{"compound": "Y8C5", "space_group": "C2/m", "system": "(20-1) surface", "method": "r2SCAN", "remark": "on (20−1), next to Y", "energy barrier for NH3 dissociation from the molecularly adsorbed state (r²SCAN) [eV]": 0.34, "adsorption energy ΔE_ads of NH3 dissociated into neighboring fragments, calculated with r2SCAN [eV]": -3.32, "DFT-r2SCAN transition-state energy for bond cleavage in NH3 [eV]": -0.604}
{"compound": "CsAgCO3", "space_group": "Ibca", "method": "HSE06", "calculated E_g [eV]": 4.0}
{"compound": "rhombohedral K2Sn2O3", "method": "r2SCAN", "mean atomic volume [Å3/atom]": 21, "expt.": "volume 21.28 Å³/atom (diffraction)"}
{"compound": "MgV3O9", "space_group": "C2/c", "method": "r2SCAN+U", "crystallographic density D_x [g cm⁻³]": 2.58, "energy relative to competing phases [meV atom⁻¹]": 125}
{"compound": "AgInSnSe4", "space_group": "I-4, No. 82", "method": "r2SCAN+rVV10", "total magnetic moment per atom [μB per atom]": 0.0}
{"compound": "ordered Hg0.8Cd0.2Se (120)", "space_group": "I-4, No. 82", "method": "r2SCAN", "IP [eV]": 5.6}
{"compound": "Ti3Se", "space_group": "Cmcm", "system": "interstitial O", "method": "r2SCAN", "binding energy E_b of one inserted O atom [eV]": 5.20, "V(host + one O atom) − V(host) [Å^3]": 0.8, "Δμ_tot of the cell upon incorporation of a single O atom [μB]": 0.00}
{"compound": "chalcopyrite BeGeAs2", "system": "temperature: 300, carriers: electrons, doping: 19", "method": "r2SCAN's bands with HSE06's correction to the gap (with spin-orbit coupling)", "calculated E_gap with SO coupling [eV]": 1.20}